{"formula": "SnZnSeTe", "sg": "P3m1", "xc": "DFT (PBEsol)", "calculated smallest direct gap [eV]": 0.991}
{"formula": "Ge2SeTe", "sg": "Cm", "case": "strained +1.2% in shear between [100] and [010]", "xc": "HSE06@PBE", "remark": "doubtful: a label or description may not fit the structure that was computed", "calculated band gap [eV]": 0.74}
{"formula": "Hf2SnPtS8", "sg": "P2/m", "case": "-1.6% uniaxial strain along [100]", "xc": "PBE+D3(BJ)", "hole mass (harmonic mean over directions) [m_e]": 0.675, "energy relative to the unstrained cell [meV/atom]": 2.442, "uniaxial stress, positive in tension [GPa]": -2.268}
{"formula": "KRbMn2F6", "sg": "Fm-3m", "case": "+2.25% biaxial strain in the (001) plane, other dimensions held", "xc": "CHGNet 0.3.0+D3(BJ) (machine-learned potential)", "energy relative to the unstrained cell [meV/atom]": 6.442, "mean in-plane stress, positive in tension [GPa]": 2.814}
{"formula": "NbFeSb half-Heusler", "case": "strained +4.5% in shear between [001] and [110]", "xc": "GW (G0W0 from PBE)", "calculated smallest direct gap [eV]": 0.816}
{"formula": "TiTa3NbC5", "sg": "R3m", "xc": "WC", "density of states within about 0.2 eV of the Fermi level [states/eV per atom]": 0.294}
{"formula": "In5ScN6", "sg": "Cm", "xc": "HSE06 hybrid DFT", "calculated band gap [eV]": 1.47}
{"formula": "Be5Pd", "sg": "F-43m", "case": "biaxial ε_∥ = +1%, (110) plane", "xc": "PET-OMat-S (machine-learned potential)", "volume [Å³ per atom]": 9.1}
{"formula": "TaNb4N5", "sg": "Cm", "xc": "PET-MAD-S 1.6 (machine-learned potential)", "lowest optical phonon at the zone centre (negative if imaginary) [cm⁻¹]": 133.7}
{"formula": "Tl2NiPbTe4", "sg": "I-42m", "xc": "DFT (PBEsol)", "formation energy [eV per atom]": -0.08}
{"formula": "SnSi2Ge3", "sg": "I-4m2", "case": "biaxial ε_∥ = +1.5%, (001) plane", "xc": "DFT (PBE)", "energy relative to the unstrained cell [meV/atom]": 3.950, "mean in-plane stress, positive in tension [GPa]": 1.682}
{"formula": "Hf2AgCd", "sg": "P4mm", "xc": "SCAN", "volume [Å³ per atom]": 19.9}
{"formula": "CuCdGaO3", "sg": "P3m1", "xc": "AM05+U", "density of states within about 0.2 eV of the Fermi level [states/eV per atom]": 0.307}
{"formula": "SnGe", "sg": "Imm2", "case": "biaxial ε_∥ = -0.5%, (001) plane", "xc": "DFT (PBE)", "density of states within about 0.2 eV of the Fermi level [states/eV per atom]": 0.054, "energy relative to the unstrained cell [meV/atom]": 0.457, "mean in-plane stress, positive in tension [GPa]": -0.406}
{"formula": "Ni3Co3Al2", "sg": "P-6m2", "xc": "SevenNet-l3i5 (machine-learned potential)", "formation energy [eV per atom]": -0.30}
{"formula": "zinc-blende InP", "sg": "F-43m", "xc": "r2SCAN meta-GGA", "volume [Å³ per atom]": 25.7, "observed": "volume = 25.03 Å³/atom (diffraction)"}